Calculated properties

compound  space group  system  method  result  experiment
monoclinic AuTlI4  P21/c, no. 14  two-dimensional (2D) nanosheet, layer count 1  rev-vdW-DF2  mean distance to the nearest neighbour 2.817 Å; height between the outermost atoms 3.786 Å; lattice constant a 4.438 Å; lattice constant b 7.814 Å  -
211 MAX phase vanadium aluminium carbide  -  -  MS2  density of states within about 0.4 eV of the Fermi level 0.548 states/eV per atom  -
cubic Mo4GaS8  F-43m, no. 216  -  DFT (PBE)  largest spin moment on one atom 0.139 μB  -
trigonal TaMoN2  P-3m1, no. 164  (10-10) surface plane, 4.9-Å-thick slab  DFT-LDA  mean distance to the nearest neighbour 2.094 Å; distance between the film's outermost nuclei 3.719 Å; shortest distance between two atoms 2.080 Å  -
tetragonal magnesia  I4/mmm, no. 139  substitutional P on the O site (P_{O}), -1.2% biaxial strain in the (001) plane, 1/16 doping  DFT (PBE)  lattice constant a 2.967 Å; lattice constant c 4.468 Å; mean distance from the doped site to its 6 nearest neighbours 2.318 Å; change in volume per atom 4.348 %  -
mercuric telluride  -  (110) slab, approximately 7 Å thick, with S on the outermost Te sites  HSE06@PBE  ionization energy 6.00 eV  -
1T-germanium(II) iodide  -  two-dimensional (2D) nanosheet, 2L  rev-vdW-DF2  calculated band gap 2.07 eV  bulk GeI2 (P-3m1): band gap = 2.59 eV (optical measurement)
monoclinic In2AlP3  Cc, no. 9  (010) surface plane, 6.1-Å-thick slab  HSE06@PBE  ionization energy 5.81 eV  -
tetragonal HfTi2N3  I4/mmm, no. 139  -  DFT (r2SCAN)  density of states within about 0.4 eV of the Fermi level 0.362 states/eV per atom  -
orthorhombic V2RuCoGe2  Pmn21, no. 31  (100) surface plane, 7.6-Å-thick slab  DFT-LDA  calculated band gap 0.00 eV  -
monoclinic Al3PAs2  Cc, no. 9  -  HSEsol  calculated widest gap near the Fermi level 2.050 eV; calculated gap between filled and empty levels 2.050 eV  -
theta-aluminium oxide  C2/m, no. 12  (001) surface plane, 10.9-Å-thick slab  DFT (PBE)  electron affinity 3.79 eV  Al2O3 (amorphous): electron affinity = 3 eV